As measured, Ar (Fm-3m) has an electron mass of 0.45 m_e (solid, from Wannier series of CH3I impurity, impurity exciton spectra). fcc argon in No. 225 was studied in GLLB-SC (remark: doubtful: the result may owe much to the strain of another method's geometry), where its conduction-band effective mass equals 0.66 mₑ.
Within PBEsol, Co3Ni2Cu2 in R3m is found to have a DOS near EF (about ±0.2 eV) of 0.910 states/eV per atom, a spin polarization near EF of -63.74 % and a maximum local spin moment of 1.611 μ_B.
Within TPSS, AlCsTe2 in No. 40 (remark: doubtful) is found to have a reciprocal of the direction-averaged inverse hole effective mass of 1.398 mₑ.
Within OFR2, Ga2Cr in No. 191 is found to have a total magnetic moment per atom of 1.0 μ_B/atom.
Experimentally, unstrained CdSe (P63mc) has a volume of 28.05 Å³/atom (diffraction). Within PBEsol, cadmium(II) selenide in No. 136 (biaxial ε∥ = +1.5%, (100) plane) is found to have a volume per atom of 29 Å^3/atom.
Within SevenNet-0 (machine-learned potential), PdBaS2 in No. 63 (biaxial ε∥ = -3%, (001) plane) is found to have a volume per atom of 25 Å^3/atom.
Within optB88-vdW, ZrHf3O8 in No. 115 (biaxial ε∥ = -3%, (110) plane) is found to have an energy difference ΔE with respect to the unstrained lattice of 29.78 meV per atom and an average of the two in-plane principal stresses (tension taken as positive) of -15.04 GPa.
Within r²SCAN, NaScTe2 in R-3m is found to have a conduction-band effective mass of 0.63 mₑ.
Hg6PbMgSe8 in No. 6 was studied in HSE06, where its strong-absorption edge at α = 10 × 10⁴ cm⁻¹ equals 2.137 eV, its reflectivity at 589 nm equals 28.61 %, its refractive index n (λ = 589 nm) equals 3.241, its k at 589 nm equals 0.416, its refractive index n (λ = 193 nm) equals 2.154 and its k at 193 nm equals 1.304.
oxygen in No. 166 (under 1.5 GPa pressure) was studied in LDA, where its maximum local spin moment equals 0.613 μ_B.
Os7W6 in No. 166 was studied in HSE06, where its calculated band gap equals 0.0 eV.
InAg3Se2 in No. 155 (in the unit cell of Ag3AuSe2) was studied in LDA, where its calculated band gap equals 0.0 eV.
CrFe3Te4 in P-43m was studied in LDA, where its DOS near EF (about ±0.2 eV) equals 1.506 states/eV per atom, its spin polarization near EF equals -42.43 % and its maximum local spin moment equals 2.446 μ_B.
Within HSE06, GeIrF6 in No. 148 (remark: doubtful: it includes the strain energy of another functional's geometry) is found to have a formation energy of -1.7 eV per atom.
Within AM05, SnNi2La2SiAs2 in No. 99 is found to have a DOS near EF (about ±0.2 eV) of 0.610 states/eV per atom.
RaCaScPO6 in F-43m was studied in PBEsol, where its ν_VRH equals 0.357, its longitudinal wave velocity of the polycrystalline aggregate equals 6.334 km/s, its aggregate shear-wave velocity VS equals 2.983 km/s and its θD from elastic constants equals 442.1 K.